First-principles data

At the DFT (r2SCAN) level, ScCuS2O8 (space group C2/m) shows a density of 2.948 g/cm³, a mean distance to the nearest neighbour of 1.550 Å, a lattice constant a of 8.561 Å, a lattice constant b of 5.362 Å, a β of the conventional cell of 102.0 ° and a mean distance from the Cu site to its 2 nearest neighbours of 1.861 Å.
At the r2SCAN+rVV10 level, tetragonal Ca-V-In compound CaV₂In₄ (space group I4/mmm) (remark: not the ground state) shows a density of states within about 0.2 eV of the Fermi level of 0.648 states/eV per atom, a spin polarisation near the Fermi level of -7.60 % and a largest spin moment on one atom of 2.292 μB.
At the MGGAC level, C3H12AlN (space group R3m) (remark: doubtful) shows a hole mass (harmonic mean over directions) of 4.008 m_e.
According to DD-r2SCANH, C4H11NO2 (space group P21/c) has a computed band gap of 9.18 eV.
According to DFT (r2SCAN), Zr4CoNi (space group I422) has an energy of formation of -0.24 eV/atom.
According to PET-MAD-S 1.6 (machine-learned potential), monoclinic Sr₃Zn₃SeTeS₄ (space group C2) has a shear modulus (Hill average) of 31.48 GPa, a Young's modulus (Hill average) of 79.74 GPa, a Poisson's ratio (Hill average) of 0.267, a longitudinal speed of sound in a polycrystal of 4.694 km/s, a transverse speed of sound in a polycrystal of 2.648 km/s and an elastic Debye temperature of 302.1 K.
According to DFT-PBEsol, orthorhombic Co-Ni compound Co₃Ni₅ (space group Pmm2) has a net moment of 1.01 μB/atom.
According to DFT-PBEsol, trigonal Ba₃CaGe₂O₉ (space group P3̄m1) (fixed Ba₃CaSn₂O₉ cell) has a density of states within about 0.4 eV of the Fermi level of 0.749 states/eV per atom.
According to PET-OMat-S (machine-learned potential), tetragonal yttrium copper carbide (YCuC) (space group P4₂/mmc) has a lowest optical phonon at the zone centre (negative if imaginary) of 67.92 cm⁻¹.
According to r2SCAN-L, rhombohedral sodium copper tin chloride (Na₂CuSnCl₆) (space group R3) has a density of states within about 0.2 eV of the Fermi level of 0.214 states/eV per atom.
According to DFT (r2SCAN), hexagonal Nb-Co compound NbCo₂ (space group P6₃/mmc) (ε = -1.5% along [0001], all other strain components zero) has a density of states within about 0.4 eV of the Fermi level of 1.307 states/eV per atom, a spin polarisation near the Fermi level of -11.92 % and a largest spin moment on one atom of 1.486 μB.
At the DFT (r2SCAN) level, monoclinic Pd-Au-In compound PdAu₂In₆ (space group C2/m) (C2/m ordering) shows a density of states within about 0.4 eV of the Fermi level of 0.332 states/eV per atom and an energy relative to the Immm order of -0.401 meV/atom.
According to DFT-PBEsol, monoclinic cadmium manganese sulfide (CdMnS₂) (space group Cm) has a largest spin moment on one atom of 4.088 μB.
At the DFT (r2SCAN) level, SrAu2In2 (space group P4/nmm) shows a volume of 25.0 Å³/atom. Experiment gives SrAu2In2 (Pnma) a volume of 24.10 Å³/atom (273 K, diffraction).
At the DFT-PBEsol level, orthorhombic Ti₂CrCoPt₂Al₂ (space group Pmmm) (ε_[100] = -0.75%, uniaxial) shows a longest distance from Al to its first shell of neighbours of 3.127 Å and a mean transverse strain of 0.272 %.
At the DFT (r2SCAN) level, cubic lead niobium sulfide (PbNbS₃) (space group Pm3̄m) shows a density of states within about 0.2 eV of the Fermi level of 0.367 states/eV per atom.